Computed values

Ta4Nb4Pt (space group I4/mmm) by r²SCAN -> permittivity at 633 nm (ε1) -8.1, permittivity at 633 nm (ε2) 25
tetragonal PtCrSbO6 (space group P42nm, No. 102) by r²SCAN+U -> net magnetic moment 0.00 μB per atom
monoclinic Y20Si12C (space group P2/m, No. 10) by r²SCAN -> resistivity times mean free path along worst axis 77.4 ×10⁻¹⁶ Ω m²
orthorhombic sodium aluminum hydroxycarbonate (space group Imma, No. 74) by r²SCAN -> nearest neighbours (H–O) 0.98 Å, nearest neighbours (C–O) 1.26 Å, nearest neighbours (Al–O) 1.88 Å, nearest neighbours (Na–O) 2.38 Å
monoclinic La3Pd4Al7 intermetallic (space group C2/m, No. 12) by r²SCAN -> bulk modulus 94 GPa
tetragonal Ca4AuSn3 intermetallic (space group P4/mmm, No. 123) by r²SCAN -> volume 26.8 Å³ per atom
orthorhombic indium orthophosphate (space group Pnma, No. 62) by r²SCAN -> bulk modulus 104 GPa [observed: InPO4 (Cmcm): bulk modulus 97 GPa (powder, synchrotron XRD in a diamond anvil cell)]
tetragonal ZnAl8 intermetallic (space group I4/mmm, No. 139) by r²SCAN -> unscreened plasma energy of free electrons 10.92 eV, least unscreened plasma energy over polarisations 10.78 eV, lowest plasmon 15.93 eV, plasmonic quality −ε1/ε2 at 633 nm 0.98, sunlight absorbed by an opaque piece 11 %, daylight through a 10 nm film 6 %
La3Pd3In2Sn (space group Amm2) by r²SCAN -> reflectance (450 nm) 47 %, reflectance (550 nm) 52 %, reflectance (633 nm) 51 %, reflectance (650 nm) 51 %
NaCa2SbCl8 (space group P2/m) by r²SCAN+rVV10 -> calculated least direct gap 3.29 eV, calculated band gap with spin-orbit coupling 3.17 eV
orthorhombic hafnium ruthenium telluride Hf8RuTe6 (space group Pmmn, No. 59) by r²SCAN -> nearest neighbours (Hf–Ru) 2.63 Å, nearest neighbours (Hf–Te) 2.85 Å
orthorhombic Sc5Mg2Co2 intermetallic (space group Cmce, No. 64) by r²SCAN -> states at the Fermi level 0.76 per eV per atom